| formula | symmetry | system | functional | remark | result | expt. |
|---|---|---|---|---|---|---|
| Mg₂GeSe₄ | I4̄2m | - | r2SCAN+rVV10 | without LO-TO splitting | highest zone-center phonon 293 cm-1 | - |
| TlAlF₄ | C2/c | - | r2SCAN meta-GGA | - | volume 13.6 Å³/atom | TlAlF4 (P4/mmm): volume 14.36 Å³/atom (diffraction) |
| ordered Mg₀.₂₅Zn₀.₇₅O | Cm | at 300 K | r2SCAN meta-GGA | - | lattice thermal conductivity (a) 27 W/(m K); lattice thermal conductivity (b) 32 W/(m K); lattice thermal conductivity (c) 26 W/(m K) | - |
| CrSnO₂ | P6₃/mmc | at 300 K | r2SCAN+U | - | median speed (heat carriers along the worst direction) 4.2 km/s; median lifetime (heat carriers along the worst direction) 58 ps | - |
| SrLaAgSe₂S | Cmcm | - | r2SCAN+rVV10 and r2SCAN | - | electron Frohlich coupling 1.95; electron polaron binding 50 meV; electron polaron mass 1.2 m_e; hole Frohlich coupling 2.08; hole polaron binding 53 meV; hole polaron mass 1.4 m_e | - |
| SmBi₂O₄Cl | P4/mmm | - | r2SCAN meta-GGA | - | electron Frohlich coupling 1.54; electron polaron binding 72 meV; electron polaron mass 0.39 m_e; hole Frohlich coupling 3.12; hole polaron binding 150 meV; hole polaron mass 2.4 m_e | - |
| C6H11N9O10 | P21 | - | r2SCAN+rVV10 | - | volume 9.3 Å³/atom | volume 9.90 Å³/atom (173 K, diffraction) |
| Ba₃Fe₂O₈ | C2/m | - | r2SCAN+U | - | formation energy -2.10 eV/atom | - |